Simulation summary

Within revPBE, ε-FeSi (P213) is found to have a theoretical smallest direct gap of 0.183 eV. In the lab, FeSi (P213) shows a smallest direct gap of 0.08 eV (single crystal, 4.2 K, infrared reflectivity and THz spectroscopy).
Within vdW-DF-cx, rhombohedral ordered MnPS1.5Se1.5 (No. 146) ((0001) in-plane biaxial strain of +3%, no out-of-plane cell relaxation) is found to have a theoretical smallest direct gap of 1.174 eV.